First-principles data

## Ta-Co-Ga compound TaCo2Ga (space group Fm-3m, #225)
GGA-PBEsol results
volume per atom: 12.7 A^3/atom
experiment: volume = 12.99 Å³/atom (diffraction)

## HfTiNb2Co2Si4 (space group Cm)
r²SCAN results
volume per atom: 14.3 A^3/atom

## ordered PdIn0.5Ga0.5 (space group P63/mmc, #194)
GGA-PBEsol results
volume per atom: 16.8 A^3/atom

## Cd2Ge2PBi3 (space group C2, #5)
GGA-PBEsol results
volume per atom: 30.6 A^3/atom

## Cd2SnPbPAs3 (space group P1, #1)
BEEF-vdW results
volume per atom: 30.1 A^3/atom

## La-Ir-Ni-Sn compound La3IrNi2Sn3 (space group P-62m, #189)
r²SCAN results
volume per atom: 22.6 A^3/atom

## Nb-W compound NbW (space group P4/nmm, #129)
r²SCAN results
volume per atom: 16.8 A^3/atom

## Yb2O2Se (space group P-3m1, #164)
LAK results
volume per atom: 16.6 A^3/atom
experiment: volume = 16.41 Å³/atom (diffraction)

## aluminum antimonide AlSb (space group Cm, #8)
GGA-PBEsol results
volume per atom: 24.3 A^3/atom
experiment: AlSb (F-43m): volume = 28.86 Å³/atom (diffraction)

## ordered Bi2Se0.5Te2.5 (space group Imm2, #44)
GGA-PBEsol results
volume per atom: 31.5 A^3/atom

## Ti4H7F (space group P-43m, #215)
GGA-PBEsol results
volume per atom: 7.6 A^3/atom

## Cu2GeTe3 (space group Cm, #8)
DFT-LDA results
volume per atom: 25.9 A^3/atom

## tin zinc oxide Sn3ZnO4 (space group Amm2, #38)
SevenNet-0+D3(BJ) (machine-learned potential) results
remark: doubtful: it relaxed to a cell whose proportions differ from the given one's by over 8%
volume per atom: 16.3 A^3/atom

## Cs2InBiI6 (space group Fm-3m)
r2SCAN-L results
volume per atom: 49.8 A^3/atom

## strontium tantalum niobium oxide Sr3TaNbO8 (space group R3m, #160)
AM05 results
volume per atom: 15.5 A^3/atom

## Mg4FeRh5 (space group P4/mmm)
MACE-MPA-0 (machine-learned potential) results
volume per atom: 15.0 A^3/atom

## titanium niobium germanide TiNb4Ge3 (space group I4/mcm, #140)
PET-OMAD-S (machine-learned potential) results
volume per atom: 16.1 A^3/atom

## V-Co-Rh-Pt compound V4CoRh5Pt2 (space group C2/m, #12)
MACE-MPA-0 (machine-learned potential) results
volume per atom: 13.9 A^3/atom

## Ca2SnTe3 (space group Immm)
vdW-DF2 results
volume per atom: 35.6 A^3/atom

## Ti-V-Rh compound TiVRh2 (space group P4/mmm, #123)
MACE-MPA-0 (machine-learned potential) results
volume per atom: 14.3 A^3/atom

## LaNiCuSi2 (space group P4/nmm)
r²SCAN results
volume per atom: 16.5 A^3/atom

## NaAsS2 (space group C2/c, #15)
MACE-MPA-0 (machine-learned potential) results
volume per atom: 23.5 A^3/atom
experiment: NaAsS2 (P21/c): volume = 23.13 Å³/atom (diffraction)

## MgCdHg8S8Se2 (space group C2, #5)
r²SCAN results
volume per atom: 26.4 A^3/atom

## iridium oxide IrO2 (space group P42/mnm, #136)
PET-OMat-S (machine-learned potential) results
volume per atom: 11.0 A^3/atom
experiment: volume = 10.68 Å³/atom (diffraction)

## Ga5N2As2Sb (space group R3m, #160)
r²SCAN results
volume per atom: 19.0 A^3/atom

## Ni3SiGe3 (space group Cm, #8)
r²SCAN results
volume per atom: 13.9 A^3/atom

## Ba-Mg compound Ba3Mg2 (space group P4/mmm, #123)
r²SCAN results
volume per atom: 47.0 A^3/atom

## beta-cristobalite-type GeO2 (space group I-42d, #122)
SevenNet-0 (machine-learned potential) results
volume per atom: 16.7 A^3/atom
experiment: GeO2 (P42/mnm): volume = 9.23 Å³/atom (diffraction)

## rubidium zinc phosphide RbZnP (space group P-6m2, #187)
HSE results
volume per atom: 26.6 A^3/atom

## La2YLuO6 (space group R3)
HSE results
volume per atom: 15.8 A^3/atom

## strontium calcium zinc oxide SrCaZn2O4 (space group Pmn21, #31)
r²SCAN results
volume per atom: 12.9 A^3/atom

## Mn-Fe-Pd-Ni compound Mn2Fe2PdNi (space group Amm2, #38)
GGA-PBEsol results
remark: doubtful
volume per atom: 11.4 A^3/atom